HfNb2Au (P4/mmm) by PET-OMat-S (machine-learned potential) → formation energy per atom -0.03 eV/atom
Na4BaBi2 (R-3m) by SG4 → formation energy per atom -0.51 eV/atom
Cs2La2ZnCdS6 (Amm2) by DFT-PBEsol → formation energy per atom -1.53 eV/atom
Sr4Mg2Sb3As (Cm) by WC → formation energy per atom -1.05 eV/atom
Ga3PAsN (Imm2) by PET-OMAD-S (machine-learned potential) → formation energy per atom -0.23 eV/atom
Sc2CuO4 (P4/ncc) by DFT-HSE06 (remark: not the ground state) → formation energy per atom -2.78 eV/atom
LiCdP (R-3m) by SCAN+rVV10 → formation energy per atom -0.50 eV/atom
MgSi (P21/m) by DFT-HSE06 (remark: doubtful: it includes the strain energy of another functional's geometry) → formation energy per atom -0.02 eV/atom
cubic BaNbO3 by TM (remark: doubtful: it includes the strain energy of another functional's geometry) → formation energy per atom -3.01 eV/atom
Nb4Ni4Si3Ge (I4mm) by DFT-r2SCAN → formation energy per atom -0.66 eV/atom
BiTeCl (P63mc) by DFT (LDA) → formation energy per atom -0.65 eV/atom; vs measured: formation enthalpy -165.2 kJ/mol (298 K, from decomposition vapour pressure data)
KH2N (P21/m) by DFT-PBEsol → formation energy per atom -0.40 eV/atom; vs measured: formation enthalpy -28.25 kcal/mol (298 K)
Zr3InN (Pmmm) by mBEEF → formation energy per atom -0.97 eV/atom
Zr2PdAl3 (R-3m) by MS1 (remark: doubtful: it includes the strain energy of another functional's geometry) → formation energy per atom -0.76 eV/atom
Li2MgBr4 (Cmmm) by BLYP (remark: doubtful: it includes the strain energy of another functional's geometry) → formation energy per atom -1.64 eV/atom
SrSnF6 (R-3) by r²SCAN+SOC → formation energy per atom -3.32 eV/atom
Eu2SeTe (Pmmn) by DFT-PBEsol → formation energy per atom -1.88 eV/atom
Sn2Ge3SeTe4 (R3m) by r²SCAN+rVV10 → formation energy per atom -0.16 eV/atom
Cd6S3SeTe2 (P3m1) by DFT-r2SCAN → formation energy per atom -0.69 eV/atom
MnCr2SnO6 (R3) by DFT-r2SCAN → formation energy per atom -2.12 eV/atom
GaAl6N3P4 (R3m) by DFT-PBEsol → formation energy per atom -0.53 eV/atom
Ca2AlNbO6 (I4/m) by DFT-PBEsol → formation energy per atom -3.08 eV/atom
chalcopyrite AuInTe2 by MS2 (remark: doubtful: it includes the strain energy of another functional's geometry) → formation energy per atom -0.18 eV/atom
Cd4Al (Immm) by BEEF-vdW → formation energy per atom 0.09 eV/atom
Ba2Ti3O8 (C2/m) by DFT-PBEsol → formation energy per atom -3.14 eV/atom
Pb3ZnSTe3 (Amm2) by r²SCAN+rVV10+SOC → formation energy per atom -0.41 eV/atom
CsK3NaH5 (Cm) by DFT-PBEsol → formation energy per atom -0.18 eV/atom
Zr2Co2Ni (Immm) by DFT-HSE06 (remark: doubtful: it relaxed to a cell whose proportions differ from the given one's by over 8%) → formation energy per atom -0.04 eV/atom
AgCuGa2Se2Te2 (C2) by DFT-PBEsol → formation energy per atom -0.31 eV/atom
V4Cr3Fe (C2) by DFT-r2SCAN → formation energy per atom 0.03 eV/atom
KTl3F4 (Pm) by PET-MAD-S 1.6 (machine-learned potential) → formation energy per atom -2.16 eV/atom
LuSBr (Pmmn) by MACE-MPA-0 (machine-learned potential) (remark: doubtful: it includes the strain energy of another functional's geometry) → formation energy per atom -2.08 eV/atom